Crystal	Symmetry	Case	Theory	Remark	Result	measured
HfPt9Zn2	P4/mmm, #123	point defect B_i×, 24-atom supercell	DFT (r2SCAN)	-	maximum change in position of a host atom 0.121 angstrom	-
WMo3S4Te4	P-6m2, #187	point defect V_S× (next to 3 W), 48-atom simulation cell, with respect to the elemental phases	rVV10	-	defect formation energy 3.8 eV	-
ScCoBN	P4/nmm, #129	-	PET-OMat-S (machine-learned potential)	-	lowest optical phonon frequency at Γ (imaginary shown as negative) 163.8 1/cm	-
Ni4S	-	thin film exposing the (001) face, around 10 Å in thickness	DFT (PBEsol)	-	unit cell dimension a 4.628 angstrom; lattice constant b 4.628 angstrom; average nearest-neighbor distance ⟨dNN⟩ 2.148 angstrom; thickness d from the bottommost to the topmost atom 8.738 angstrom	-
Ti4In3	P63/m, #176	-	DFT (r2SCAN)	-	electronic density of states near the Fermi level (within about 0.4 eV) 0.938 states/eV per atom	-
HgSnS(0 1 0)	P21/m, #11	9.9 Å thin film	PBEsol+D3(BJ)	doubtful: it includes the strain energy of another functional's geometry	specific surface energy 0.6 J/m²	-
YHfIr2	Immm	-	HSE12s	-	calculated bandgap 0.0 eV	-
CaTi2O4	Cmcm, #63	point defect Cu_Ca, 1 out of 6	DFT (PBEsol)	-	ΔE_sub 4.5 eV	-
CeNi2Al3	P6/mmm	neutral Ce vacancy, 36-atom cell, from the pure elements	DFT (PBEsol)	-	defect formation energy 4.8 eV	-
LaRuGeSi2	I4mm, #107	point defect Lu_La, 1 out of 9	DFT (PBEsol)	-	electronic density of states near the Fermi level (within about 0.4 eV) 0.368 states/eV per atom	-
chalcopyrite ZnGeP2	I-42d	Sn substituting for Ge, 1 in 16	DFT (PBEsol)	-	ΔE_sub 0.2 eV	-
Ni2MoGe3	Pmc21, #26	point defect Al_Ge (next to 4 Mo and 2 Ni), 1 out of 12	hybrid DFT (HSE06)	-	electronic density of states near the Fermi level (within about 0.4 eV) 0.202 states/eV per atom	-
La3AgO6(1 1 0)	P2/m, #10	6.4 Å thin film	HSEsol	doubtful: it includes the strain energy of another functional's geometry	specific surface energy 0.7 J/m²	-
Rb2ThCl2I4	C2/m, #12	point defect I_Cl×, 36-atom simulation cell, with respect to the elemental phases	MACE-MPA-0+D3(BJ) (machine-learned potential)	-	defect formation energy 1.1 eV	-
CoNiIn6	Pmn21, #31	-	PET-OMat-S (machine-learned potential)	-	volume per atom 21 Å³/atom	-
Hf2TiSe2Te4	-	point defect V_Hf× in a sheet, 27-atom simulation cell, with respect to the elemental phases	r2SCAN+SOC	doubtful: it includes the strain energy of another functional's geometry	defect formation energy 5.4 eV	-
Ga5AlN3Sb3	Cm, #8	point defect O_i×, 36-atom supercell	hybrid DFT (HSE06)	-	calculated max. energy gap near EF 0.535 eV; calculated energy separation between the highest filled and lowest empty states 0.535 eV	-
MgSn4Te5	C2/m	-	DFT (r2SCAN)	-	unit cell dimension a 7.721 angstrom; lattice constant b 4.457 angstrom; cell length c 18.35 angstrom	-
U2Pt2In	P4/mbm, #127	point defect Cd_In, with 25% cadmium	DFT (r2SCAN)	not the ground state	electronic density of states near the Fermi level (within about 0.4 eV) 1.230 states/eV per atom; spin polarization ratio near the Fermi energy 50.68 %; net spin magnetic moment per cell 20.23 Bohr magnetons; largest single-site spin moment (m_max) 2.362 Bohr magnetons	-
ZrTeSe4	P2/m, #10	-	DFT (r2SCAN)	doubtful	orientationally averaged effective hole mass (harmonic average) 0.166 m_0	-
Co	-	thin film exposing the (0001) face, around 10 Å in thickness	PBEsol+DMFT	-	maximum long-time d-shell magnetic moment in the paramagnetic phase 0.933 Bohr magnetons; largest unscreened (instantaneous) d-shell local moment 1.672 Bohr magnetons; quasiparticle mass renormalisation 2.279	-
La2SeF2Cl2	R-3m, #166	isolated sheet, 1-layer-thick film	rVV10	-	orientationally averaged effective hole mass (harmonic average) 0.624 m_0	-
Ni2Si	P-62m, #189	-	HSEsol	doubtful: it relaxed to a cell whose proportions differ from the given one's by over 8%	calculated bandgap 0.0 eV	Ni2Si (Pnma): band gap = 0 eV (metallic, no gap)
Cs5CuSb2(11-20)	R-3m, #166	6.3 Å thin film	HSE03	-	E_vac − E_VBM 1.5 eV	-
SrPtGa2Si	Fmm2, #42	-	SG4	-	volume per atom 19 Å³/atom	-
wolframite-type FeVO4	P2/c	-	PET-OMat-S (machine-learned potential)	not the ground state	volume per atom 10 Å³/atom	FeVO4 (Cmcm): volume = 11.86 Å³/atom (diffraction)
Ti3PtSi4	Pm, #6	point defect Mo_Ti (site 3 of 3), 1 out of 12	hybrid DFT (HSE06)	doubtful: it includes the strain energy of another functional's geometry	ΔE_sub 1.0 eV	-
Pd4AgAu3Zn2	Amm2	-	DFT (PBEsol)	-	electronic density of states near the Fermi level (within about 0.4 eV) 0.281 states/eV per atom; highest phonon frequency at q = 0 for the cell used in the calculation 227.3 1/cm; mixing energy relative to Pd2Au2Zn and Pd2Ag2Zn in the I4/mmm structure -10.46 meV/atom	-
LiUN2(0 0 1)	I41/amd, #141	11.0 Å thin film	PBEsol+SOC	-	vacuum work function 2.0 eV	-
Sc2AsS	R-3m	La substituting for Sc, 1 in 14	optB88-vdW	doubtful: it includes the strain energy of another functional's geometry	ΔE_sub 0.3 eV	-
ScInAl2N4	P3m1	-	HSEsol	-	calculated bandgap 2.8 eV	-
Ag5BiTe6	C2/m, #12	point defect Ag_Te× (site 2 of 2), 36-atom supercell	r2SCAN+SOC	-	electronic density of states near the Fermi level (within about 0.4 eV) 0.471 states/eV per atom	-